DFT results

LaB₆ (Pm-3m, no. 221), at the lattice parameters of CaB₆
functional: PBEsol
lowest optical phonon at the zone centre (negative if imaginary): 187.2 cm⁻¹

Ba₂PbSnO₆ (C2/m, no. 12)
functional: MACE-MPA-0 (machine-learned potential)
lowest optical phonon at the zone centre (negative if imaginary): 41.86 cm⁻¹

β-Si3N4 (P63/m)
functional: r2SCAN
lowest optical phonon at the zone centre (negative if imaginary): 185.3 cm⁻¹
mean electronic relative permittivity: 4.005
experiment: electronic permittivity = 4

MgAl₂PbO₆ (P4/mmm, no. 123)
functional: MACE-MPA-0 (machine-learned potential)
lowest optical phonon at the zone centre (negative if imaginary): -158.9 cm⁻¹

YInAlN₃ (I4mm, no. 107)
functional: SevenNet-0+D3(BJ) (machine-learned potential)
lowest optical phonon at the zone centre (negative if imaginary): -263.3 cm⁻¹

Ti₄CN₃ (P-3m1, no. 164)
functional: MACE-MPA-0 (machine-learned potential)
lowest optical phonon at the zone centre (negative if imaginary): 100.6 cm⁻¹

rutile SnO₂
functional: PET-OMat-S (machine-learned potential)
lowest optical phonon at the zone centre (negative if imaginary): 19.30 cm⁻¹

AlBiFe₂O₆ (R3, no. 146)
functional: MACE-MPA-0 (machine-learned potential)
lowest optical phonon at the zone centre (negative if imaginary): 105.1 cm⁻¹

SrPbAsBr (Pmm2, no. 25)
functional: PBE+D3(BJ)
lowest optical phonon at the zone centre (negative if imaginary): -30.84 cm⁻¹

alpha-PtO2 (P-3m1), +3.6% biaxial strain in the (0001) plane, other dimensions held
functional: PET-MAD-S 1.6+D3(BJ) (machine-learned potential)
lowest optical phonon at the zone centre (negative if imaginary): 475.6 cm⁻¹

WS3 (Pm-3m)
functional: optB88-vdW
remark: doubtful
lowest optical phonon at the zone centre (negative if imaginary): -41.97 cm⁻¹

Zr₂TiC (P6₃/mmc, no. 194)
functional: SevenNet-0 (machine-learned potential)
lowest optical phonon at the zone centre (negative if imaginary): 30.10 cm⁻¹

PbMgSeTe (P3m1)
functional: PBEsol
lowest optical phonon at the zone centre (negative if imaginary): 12.81 cm⁻¹
mean electronic relative permittivity: 7.922
long-wavelength refractive index (mean over directions): 2.815

W₂AlN₃ (P-6m2, no. 187)
functional: SevenNet-0 (machine-learned potential)
lowest optical phonon at the zone centre (negative if imaginary): -25.88 cm⁻¹

ZrCoH₂ (Cmmm, no. 65)
functional: PET-OMat-S (machine-learned potential)
lowest optical phonon at the zone centre (negative if imaginary): -469.9 cm⁻¹

cubic perovskite RbZnF₃, biaxially strained by +0.5% in the (111) plane
functional: PBE
lowest optical phonon at the zone centre (negative if imaginary): 108.8 cm⁻¹
mean electronic relative permittivity: 2.501
long-wavelength refractive index (mean over directions): 1.582
birefringence (extraordinary less ordinary index): -0.001
experiment: unstrained RbZnF3 (Pm-3m): refractive index = 1.508 (powder, at 589 nm, grain immersion)

ZrTiSi2 (Pmmm)
functional: PBE
lowest optical phonon at the zone centre (negative if imaginary): 31.94 cm⁻¹

B2 NiAl (Pm-3m, no. 221), [111] axis strained uniaxially by +2%
functional: PET-OMAD-S (machine-learned potential)
lowest optical phonon at the zone centre (negative if imaginary): 269.6 cm⁻¹

ZrN (P6₃/mmc, no. 194), (11-20) biaxial strain, ε∥ = -1.5%, ε⊥ = 0
functional: r2SCAN
lowest optical phonon at the zone centre (negative if imaginary): 189.0 cm⁻¹

ordered Hf₀.₅Zr₀.₅SSe, two-dimensional crystal, +1% in-plane biaxial strain
functional: PBE
lowest optical phonon at the zone centre (negative if imaginary): 52.91 cm⁻¹

ordered In₀.₇₅Ga₀.₂₅Sb (R3m, no. 160)
functional: PBEsol
lowest optical phonon at the zone centre (negative if imaginary): 28.08 cm⁻¹

ordered In₀.₅Ga₀.₅S (R3m, no. 160)
functional: PET-MAD-S 1.6+D3(BJ) (machine-learned potential)
lowest optical phonon at the zone centre (negative if imaginary): 56.95 cm⁻¹

ordered Sc₀.₅In₀.₅N (R-3m, no. 166), biaxially strained by +3% in the (11-20) plane
functional: PET-OMat-S (machine-learned potential)
lowest optical phonon at the zone centre (negative if imaginary): 95.32 cm⁻¹

Hf₅Nb₃C₈ (P4mm, no. 99)
functional: SevenNet-l3i5 (machine-learned potential)
lowest optical phonon at the zone centre (negative if imaginary): 58.89 cm⁻¹

Sr3Zr2SnO9 (P4/mmm)
functional: rigid-ion Morse (force field)
lowest optical phonon at the zone centre (negative if imaginary): 70.56 cm⁻¹

Co4NiAl5 (P4/m)
functional: SevenNet-0 (machine-learned potential)
lowest optical phonon at the zone centre (negative if imaginary): 133.3 cm⁻¹

TaAl (Cmmm, no. 65)
functional: PBEsol
lowest optical phonon at the zone centre (negative if imaginary): 169.2 cm⁻¹

ZrW₂N₃ (Immm, no. 71)
functional: PET-OMat-S (machine-learned potential)
lowest optical phonon at the zone centre (negative if imaginary): -151.5 cm⁻¹

BAl₂As₂Sb (Imm2, no. 44)
functional: MACE-MPA-0+D3(BJ) (machine-learned potential)
lowest optical phonon at the zone centre (negative if imaginary): 93.11 cm⁻¹

ZnHfSi₂O₇ (C2, no. 5)
functional: PBEsol
lowest optical phonon at the zone centre (negative if imaginary): 27.18 cm⁻¹

O3-NaScO₂ (R-3m, no. 166), [0001] axis strained uniaxially by -2.4%
functional: PET-MAD-S 1.6+D3(BJ) (machine-learned potential)
lowest optical phonon at the zone centre (negative if imaginary): 198.4 cm⁻¹

NbRu₂Co (P4/mmm, no. 123)
functional: MACE-MPA-0 (machine-learned potential)
lowest optical phonon at the zone centre (negative if imaginary): 88.32 cm⁻¹